Calculated properties

- RbTlO [P4/nmm]: DFT-PBEsol calculated widest gap near the Fermi level 0.719 eV, calculated gap between filled and empty levels 0.719 eV
- beta-Mn2V2O7 [C2/m], Fe substituting for Mn, 1 in 6: DFT-HSE06 (remark: not the ground state; doubtful) calculated widest gap near the Fermi level 0.979 eV; vs expt.: undoped Mn2V2O7 (beta, monoclinic thortveitite-like, C2/m): band gap = 1.75 eV (powder, UV-vis diffuse reflectance)
- Mg3ZnO4 [Pm-3m]: DFT (LDA) calculated widest gap near the Fermi level 1.905 eV, calculated gap between filled and empty levels 1.905 eV
- Sn2Ge4Se3Te3 [Cm]: DFT-PBEsol calculated widest gap near the Fermi level 0.237 eV, calculated gap between filled and empty levels 0.237 eV
- Mg7S6Se [Imm2]: PBEsol0 calculated widest gap near the Fermi level 4.529 eV, calculated gap between filled and empty levels 4.529 eV
- Ti2SiGeO8 [Immm]: r2SCAN+rVV10 calculated widest gap near the Fermi level 1.614 eV, calculated gap between filled and empty levels 1.614 eV
- SnGeSi2O8 [Cmmm], neutral Si vacancy, 24-atom cell: DFT-PBE calculated widest gap near the Fermi level 2.305 eV, calculated gap between filled and empty levels 0.000 eV
- InAlN2 [I-42d], Sn substituting for In, under +1.2% of biaxial strain in the (001) plane (on the ordered crystal's own axes), 1 in 8: DFT (LDA) calculated widest gap near the Fermi level 1.296 eV, calculated gap between filled and empty levels 0.000 eV; vs expt.: Al0.5In0.5N (alloy, wurtzite, P63mc): optical gap = 2.56 eV (film, sputtered on sapphire, degenerate n-type 10^20-10^21 cm-3, Burstein-Moss shifted)
- GaAlInP2As [Cm], O incorporated on the P sublattice (next to 2 Al and 2 Ga), 1 in 12: DFT-PBEsol calculated widest gap near the Fermi level 0.283 eV, calculated gap between filled and empty levels 0.000 eV
- demicheleite-(I) (bismuth sulfide iodide): HSE06@PBE calculated widest gap near the Fermi level 2.517 eV, calculated gap between filled and empty levels 2.517 eV; vs expt.: band gap = 1.51 eV (powder, diffuse reflectance)
- rhombohedral bismuth triselenide [R-3m], As incorporated on the Se sublattice (3-fold site), 16.7% As: DFT (LDA) calculated widest gap near the Fermi level 0.312 eV, calculated gap between filled and empty levels 0.000 eV; vs expt.: undoped Bi2Se3 (tetradymite, R-3m): band gap = 0.27 eV (298 K)
- Ga4Se3S [P3m1], Al substituting for Ga (site 1 of 4), 1 in 16: HSE06@PBE calculated widest gap near the Fermi level 1.688 eV, calculated gap between filled and empty levels 1.688 eV
- Sn3GeSi2N8 [Pm], neutral Sn-on-Si antisite defect (site 2 of 2), 28-atom cell: HSE06@PBE calculated widest gap near the Fermi level 2.352 eV, calculated gap between filled and empty levels 2.352 eV
- Mo2SBr2 [Cmcm]: HSE06@PBE calculated widest gap near the Fermi level 1.833 eV, calculated gap between filled and empty levels 1.833 eV; vs expt.: band gap = 1.64 eV (292 K, scanning tunnelling spectroscopy)
- LiCr3O8 [Pnnm], neutral O vacancy (site 1 of 3), 48-atom cell: DFT-PBEsol (remark: not the ground state) calculated widest gap near the Fermi level 0.387 eV, calculated gap between filled and empty levels 0.000 eV
- rhombohedral germanium monotelluride, neutral Ge-on-Te antisite defect, under +1.6% of biaxial strain in the (0001) plane, 32-atom cell: SCAN calculated widest gap near the Fermi level 0.231 eV, calculated gap between filled and empty levels 0.000 eV; vs expt.: undoped GeTe (R3m): optical gap = 0.8 eV (crystalline, approximate absorption edge, probably Burstein-shifted above the true gap)
- PbGeSTe [R3m], Bi incorporated on the Pb sublattice, 1 in 7: DFT-PBE calculated widest gap near the Fermi level 0.374 eV, calculated gap between filled and empty levels 0.000 eV
- HfSSe [P3m1], neutral H interstitial defect, 27-atom cell: DFT-PBE calculated widest gap near the Fermi level 0.578 eV, calculated gap between filled and empty levels 0.000 eV
- WMoO4 [P-6m2]: r2SCAN+rVV10 calculated widest gap near the Fermi level 0.563 eV, calculated gap between filled and empty levels 0.563 eV
- Y9Sc2InN12 [C2/m]: DFT-PBE calculated widest gap near the Fermi level 0.505 eV, calculated gap between filled and empty levels 0.505 eV
- hexagonal germanium oxide: DFT-r2SCAN calculated widest gap near the Fermi level 4.096 eV, calculated gap between filled and empty levels 4.096 eV; vs expt.: band gap = 6.6 eV (hexagonal, quartz type)
- half-Heusler TiNiSi: HSEsol calculated widest gap near the Fermi level 1.048 eV, calculated gap between filled and empty levels 1.048 eV
- W4SeS7 [Cm]: PBE+D3(BJ) calculated widest gap near the Fermi level 0.876 eV, calculated gap between filled and empty levels 0.876 eV
- Sr2TiGeO6 [Fm-3m]: HSE03 calculated widest gap near the Fermi level 4.212 eV, calculated gap between filled and empty levels 4.212 eV